{"formula": "HfTaAlC", "sg": "P-6m2, hexagonal", "xc": "DFT-r2SCAN", "resistivity from phonons at 300 K (in the basal plane) [μΩ cm]": 25.38, "resistivity from phonons at 300 K (along c) [μΩ cm]": 39.66, "electron-phonon coupling constant λ": 0.336, "electrons' mean free path at 300 K [nm]": 7.798}
{"formula": "Ti4C2PS", "sg": "P-6m2", "xc": "DFT-r2SCAN", "resistivity from phonons at 300 K (in the basal plane) [μΩ cm]": 22.43, "resistivity from phonons at 300 K (along c) [μΩ cm]": 36.95, "electron-phonon coupling constant λ": 0.309, "electrons' mean free path at 300 K [nm]": 6.669}
{"formula": "CaRhAl4Si2", "sg": "P4/mmm, tetragonal", "case": "lattice parameters set to SrRhAl4Si2 values", "xc": "DFT-PBEsol", "resistivity from phonons at 300 K (in the basal plane) [μΩ cm]": 22.46, "resistivity from phonons at 300 K (along c) [μΩ cm]": 40.07, "electron-phonon coupling constant λ": 0.306, "electrons' mean free path at 300 K [nm]": 10.57}
{"formula": "CaCo2Si2", "sg": "I4/mmm", "xc": "DFT-PBEsol", "resistivity from phonons at 300 K (in the basal plane) [μΩ cm]": 14.12, "resistivity from phonons at 300 K (along c) [μΩ cm]": 8.700, "electron-phonon coupling constant λ": 0.178, "electrons' mean free path at 300 K [nm]": 13.42}
{"formula": "AlB2-type HfB2", "sg": "P6/mmm", "expt.": "resistivity 9 μΩ cm (hexagonal)", "xc": "DFT-PBEsol", "resistivity from phonons at 300 K (in the basal plane) [μΩ cm]": 4.429, "electron-phonon coupling constant λ": 0.122, "electrons' mean free path at 300 K [nm]": 48.58}
{"formula": "WMoPt2", "sg": "I4/mmm, tetragonal", "xc": "DFT-r2SCAN", "resistivity from phonons at 300 K (in the basal plane) [μΩ cm]": 32.27, "resistivity from phonons at 300 K (along c) [μΩ cm]": 23.88, "electron-phonon coupling constant λ": 0.636, "electrons' mean free path at 300 K [nm]": 4.605}
{"formula": "Zr2PdPt3Al2", "sg": "P3m1, trigonal", "xc": "DFT-r2SCAN", "resistivity from phonons at 300 K (in the basal plane) [μΩ cm]": 25.05, "resistivity from phonons at 300 K (along c) [μΩ cm]": 59.45, "electron-phonon coupling constant λ": 0.459, "electrons' mean free path at 300 K [nm]": 5.216}
{"formula": "YIn3", "sg": "P63/mmc, hexagonal", "expt.": "YIn3 (Pm-3m): resistivity 8 μΩ cm (single crystal, 295 K, four-wire resistance)", "xc": "DFT-PBEsol", "resistivity from phonons at 300 K (in the basal plane) [μΩ cm]": 33.13, "resistivity from phonons at 300 K (along c) [μΩ cm]": 32.76, "electron-phonon coupling constant λ": 0.545, "electrons' mean free path at 300 K [nm]": 5.679}
{"formula": "PdCu", "sg": "R-3m, rhombohedral", "expt.": "PdCu (Pm-3m): resistivity 5.48 μΩ cm (polycrystal, 295 K, resistometry)", "xc": "DFT-PBEsol", "resistivity from phonons at 300 K (in the basal plane) [μΩ cm]": 2.654, "resistivity from phonons at 300 K (along c) [μΩ cm]": 2.709, "electron-phonon coupling constant λ": 0.116, "electrons' mean free path at 300 K [nm]": 34.85}
{"formula": "LaPd2Sb", "sg": "R-3m, rhombohedral", "xc": "DFT-r2SCAN", "resistivity from phonons at 300 K (in the basal plane) [μΩ cm]": 22.43, "resistivity from phonons at 300 K (along c) [μΩ cm]": 57.96, "electron-phonon coupling constant λ": 0.464, "electrons' mean free path at 300 K [nm]": 6.567}
{"formula": "Ta3Nb3Ir2", "sg": "R32, rhombohedral", "xc": "DFT-r2SCAN", "resistivity from phonons at 300 K (in the basal plane) [μΩ cm]": 22.17, "resistivity from phonons at 300 K (along c) [μΩ cm]": 22.16, "electron-phonon coupling constant λ": 0.283, "electrons' mean free path at 300 K [nm]": 8.329}
{"formula": "Sc3PtGa3Si2", "sg": "P-62m, hexagonal", "xc": "DFT-r2SCAN", "resistivity from phonons at 300 K (in the basal plane) [μΩ cm]": 54.65, "resistivity from phonons at 300 K (along c) [μΩ cm]": 81.69, "electron-phonon coupling constant λ": 0.797, "electrons' mean free path at 300 K [nm]": 4.201}